LiSrZnF6 (P312), neutral F vacancy, 27-atom cell by r2SCAN => DOS near EF (about ±0.4 eV) 0.529 states/eV per atom
scandium vanadium boride ScV2B6 (P6/mmm, No. 191), zirconium substituting for vanadium, 1 in 12 by SevenNet-0 (machine-learned potential) => substitution energy E_sub -0.48 eV
ruthenium copper oxide RuCuO4 (Pnc2, No. 30), tin substituting for ruthenium, 1 in 4 by PBEsol+U (remark: doubtful: a missing or small moment may come from starting with too little spin, or none) => DOS near EF (about ±0.4 eV) 0.537 states/eV per atom
B3N6NaSr4 (Im-3m, No. 229), neutral strontium vacancy, 28-atom cell by r2SCAN => average outward relaxation of the first-neighbor shell around the defect 0.221 Å, displacement d_max of the most displaced host atom 0.221 Å
intermetallic ScZr2Au6 (C2/m, No. 12), (010) surface, 23.0 Å film by HSE06 (remark: doubtful: it includes the strain energy of another functional's geometry) => E_surf 1.04 J/m2
ordered InAs0.8Sb0.2 (Imm2, No. 44), (100) surface, 8.7 Å film by PBEsol => ionization potential 4.84 eV
scandium germanide Sc2Ge (P4/nmm, No. 129), (101) surface, 10.6 Å film by r2SCAN => E_vac − EF 2.50 eV
AgIn5S4Se4 (P-42m, No. 111), neutral copper at an interstitial site, 28-atom cell, from the pure elements by r2SCAN => defect formation enthalpy ΔHf 0.59 eV
SrCaRu2Ge2 (P4mm), neutral Ru interstitial, 24-atom cell, from the pure elements by r2SCAN => defect formation enthalpy ΔHf 2.70 eV
intermetallic RuFeRhGa (F-43m, No. 216), (110) surface, 8.4 Å film by LDA (remark: doubtful: it includes the strain energy of another functional's geometry) => E_surf 2.44 J/m2
As3B2In2Sb (Cm, No. 8), (010) surface, 9.3 Å film by HSE06 => ionization potential 4.89 eV
titanium chromium nitride Ti3CrN4 (Pmmm, No. 47), tungsten substituting for titanium (site 2 of 2), 1 in 12 by HSE06 => DOS near EF (about ±0.4 eV) 0.227 states/eV per atom, spin polarization P close to the Fermi level -5.62 %, maximum spin magnetic moment on a single atom 2.478 μ_B
GaInNSb (Pmn21, No. 31), (100) surface, 9.6 Å film by r²SCAN+SOC => ionization potential 4.84 eV
Hf4PSi (P4/mcc, No. 124), (101) surface, 10.1 Å film by r²SCAN+SOC => DOS near EF (about ±0.2 eV) 0.534 states/eV per atom
magnesium cadmium zinc telluride MgCdZnTe3 (Imm2, No. 44) by LDA => mh* (harmonic average over directions) 0.233 m_0
ordered Sc0.5Ga0.5N (R-3m, No. 166), (10-10) surface, 5.4 Å film by LAK => ionization potential 3.70 eV
Ga2SiGeO6 (P31m) by LDA (remark: doubtful: it includes the strain energy of another functional's geometry) => E_form -2.16 eV/atom
intermetallic Pt7Ni5 (P2/m, No. 10), neutral nickel vacancy (next to 6 Ni and 6 Pt), 24-atom cell by PBEsol (remark: doubtful: it relaxed to a cell whose proportions differ from the given one's by over 8%) => DOS near EF (about ±0.4 eV) 1.501 states/eV per atom, spin polarization P close to the Fermi level -29.54 %, total magnetic moment per cell 9.385 μ_B, maximum spin magnetic moment on a single atom 0.716 μ_B
Sb3SnTe6, nanosheet by r2SCAN (remark: doubtful) => DOS near EF (about ±0.4 eV) 0.340 states/eV per atom
intermetallic MgAg3Ga3 (R-3, No. 148), (10-11) surface, 12.2 Å film by PBEsol => DOS near EF (about ±0.2 eV) 0.349 states/eV per atom
delafossite copper gallium oxide, chromium substituting for copper, 25% Cr by DD-r²SCANH => computed maximum gap around the Fermi energy 1.055 eV, computed gap between the highest occupied and lowest unoccupied levels 1.055 eV, total magnetic moment per cell 5 μ_B, maximum spin magnetic moment on a single atom 3.450 μ_B [experiment: undoped CuGaO2 (R-3m): band gap = 2.55 eV (powder, optical absorption)]
intermetallic Zr2Ni4ZnAl (P-3m1, No. 164), (10-10) surface, 7.0 Å film by HSE06 => DOS near EF (about ±0.2 eV) 0.385 states/eV per atom
francium sodium lithium telluride Fr4NaLi3Te4 (I-42m, No. 121) by PET-MAD-S 1.6 (machine-learned potential) => VRH shear modulus G 5.99 GPa, polycrystalline Young's modulus (Hill) 15.64 GPa, max. Γ phonon freq. (computed cell) 282.4 cm-1, mixing enthalpy with respect to P4/nmm FrNaTe and P4/nmm FrLiTe 7.556 meV per atom, Hill-averaged Poisson ratio 0.305, longitudinal sound velocity vl (polycrystalline) 2.006 km s⁻¹
tungsten dinitride (WN2) (P6422, No. 181), (11-20) surface, 12.6 Å film by r2SCAN => E_surf 2.70 J/m2
barium strontium tantalum oxide Ba2SrTaO6 (C2/m, No. 12), (010) surface, 9.1 Å film by PBEsol => computed band-gap energy 0.00 eV
CoF6LiMgNa (R3, No. 146) by PBEsol => net magnetization 0.30 Bohr magnetons per atom
intermetallic Sr3Au2In7 (C2/m, No. 12), (100) surface, 10.0 Å film by r2SCAN => computed band-gap energy 0.00 eV
intermetallic Nb2Pt9Al (P4/mmm, No. 123), gold substituting for platinum (site 3 of 4), 1 in 18 by PBEsol => DOS near EF (about ±0.4 eV) 0.784 states/eV per atom
scandium zirconium nitride Sc2ZrN2 (R-3m, No. 166), (11-20) surface, 6.4 Å film by HSE06 (remark: doubtful: it includes the strain energy of another functional's geometry) => E_surf 2.12 J/m2
La3GeN (P4/mbm), (100) surface, 7.0 Å film by r2SCAN => E_surf 0.73 J/m2
SrMoNiP2 (I-4m2) by PBEsol => DOS near EF (about ±0.4 eV) 0.506 states/eV per atom
P2SbSn4 (R-3m, No. 166), indium substituting for tin (6-fold site), 1 in 16 by r2SCAN => lattice parameter a 4.093 Å, unit-cell parameter c 36.62 Å, average distance from the dopant site to its 6 nearest neighbors 2.967 Å, relative variation of the volume per atom -0.075 %